| crystal | space group | measured | method | Debye characteristic temperature from elastic data [K] |
|---|---|---|---|---|
| niobium cobalt gallium antimonide Nb2Co2GaSb | I-42d | - | GGA-PBEsol | 433.0 |
| ordered Ga0.8Al0.2As | Imm2 | - | MACE-MPA-0 (machine-learned potential) | 307.2 |
| Pd2Au2AgCu2 intermetallic | C2/m | - | GGA-PBEsol | 236.7 |
| Ta3In intermetallic | P4/mmm | - | GGA-PBEsol | 292.6 |
| Sc3Al5Ir4Co2Ni2 | Pm | - | SevenNet-0 (machine-learned potential) | 274.9 |
| ordered PbS0.2Te0.8 | R-3m | - | GGA-PBEsol | 190.9 |
| Sc2InS | R-3m | - | GGA-PBEsol | 375.8 |
| AsPZr3 | Cmcm | - | PET-OMat-S (machine-learned potential) | 325.1 |
| HfTaNb intermetallic | P3m1 | HfTaNb (alloy, Im-3m): Debye temperature 189 K (calorimetric, relaxation calorimetry) | GGA-PBEsol | 238.2 |
| Ba3O14Sb4Sr | Amm2 | - | MACE-MPA-0 (machine-learned potential) | 360.2 |
| Sr2PdAuIn4 intermetallic | Amm2 | - | GGA-PBEsol | 207.0 |
| Br2HSr | Pm | - | r²SCAN | 191.2 |